First-principles data

CuBSeS [Cc]; r2SCAN; volume per atom: 15.4 Å3/atom
Zr2Nb2C3 [C2/m]; r2SCAN; volume per atom: 13.8 Å3/atom
Sr4Ti4O11 (strontium titanium oxide) [Amm2]; r2SCAN; volume per atom: 12.6 Å3/atom
Nb3VSe6 (niobium vanadium selenide) [P6322]; r2SCAN; volume per atom: 20.3 Å3/atom
Sr3Ga2O6 (strontium gallium oxide) [I4/mmm]; r2SCAN; volume per atom: 13.6 Å3/atom
Hf0.5Mg0.5B2 [P6/mmm], substitutionally disordered alloy; r2SCAN; volume per atom: 9.8 Å3/atom
Nb3SeI7 [P3m1]; r²SCAN+rVV10; volume per atom: 31.2 Å3/atom
wakefieldite (YVO4); r2SCAN; volume per atom: 13.3 Å3/atom; vs experiment: volume = 13.28 Å³/atom (diffraction)
HfSe1.926O0.074 [P-3m1], random alloy; r²SCAN+rVV10 (remark: The cell didn't keep the structure that is given, since its atoms moved up to 0.9 Å from their sites, so its values are those of a distorted form); volume per atom: 25.0 Å3/atom
BiSb7Te12 [C2/m]; r²SCAN+rVV10; volume per atom: 33.1 Å3/atom
intermetallic ZrNi4In [F-43m]; r2SCAN; volume per atom: 13.5 Å3/atom
Sr3W2O9 (strontium tungsten oxide) [C2/c]; r2SCAN; volume per atom: 12.9 Å3/atom
Ruddlesden-Popper Ca2MnO4 [I41/acd]; r²SCAN+U; volume per atom: 11.5 Å3/atom
VAl0.75Pt2.25 [I4/mmm], substitutionally disordered alloy; r2SCAN; volume per atom: 14.8 Å3/atom
intermetallic Hf3Co8Cu [R3m]; r2SCAN; volume per atom: 13.1 Å3/atom
Zn0.75Sn0.25O [P63mc], substitutionally disordered alloy; r2SCAN (remark: The cell didn't keep the structure that is given, since its atoms moved up to 1.8 Å from their sites, so its values are those of a distorted form); volume per atom: 13.1 Å3/atom
Ge0.111Sn0.889 [Fd-3m], random alloy; r2SCAN; volume per atom: 33.8 Å3/atom
Mg0.875Cr0.125S [Fm-3m], substitutionally disordered alloy; r2SCAN; volume per atom: 17.5 Å3/atom
Pt2Si2.25Sn0.75 [P63/mmc], random alloy; r2SCAN (remark: The cell didn't keep the structure that is given, since its atoms lie 0.34 Å (rms) from their sites, so its values are those of a distorted form); volume per atom: 17.5 Å3/atom
CuAl0.625Ga0.375Se2 [I-42d], substitutionally disordered alloy; r2SCAN; volume per atom: 21.7 Å3/atom
LaTaO4 (lanthanum tantalum oxide) [Pbca]; r2SCAN; volume per atom: 13.8 Å3/atom; vs experiment: volume = 13.66 Å³/atom (diffraction)
Cu2Zn0.625Mg0.375SiS4 [Pmn21], substitutionally disordered alloy; r2SCAN; volume per atom: 18.2 Å3/atom
InScN (In fraction 0.75) [P63mc], substitutionally disordered alloy; r2SCAN; volume per atom: 15.3 Å3/atom
TlHgPS4 [P21/m]; r²SCAN+rVV10; volume per atom: 24.2 Å3/atom